Simulation summary

r2SCAN+D3(BJ) gives Eu4PdCuZn2 (space group #187) a C33 of 29.64 GPa, a C44 of 12.89 GPa, a maximum local spin moment of 7.045 μB, a ν_H of 0.328, a v_L (polycrystal) of 2.555 km s⁻¹ and a transverse sound velocity v_t of the polycrystalline aggregate of 1.292 km s⁻¹.
HSE06 hybrid DFT gives CsAlS2 (space group C2/c) (-1.5% uniaxial strain along [010]) a longest Cs–X distance (X = first-shell neighbor) of 3.776 angstrom and a strain averaged over the two transverse directions of 0.363 %.
DFT-LDA gives C6H18Cr2N12 (space group R-3) (at 2 GPa) (remark: doubtful) a CBM effective mass of 4.20 m₀.
TASK predicts that double perovskite Ca3WO6 has a calculated band gap E_g of 4.14 eV. Measurements on it find a band gap of 3.6 eV (powder, diffuse reflectance).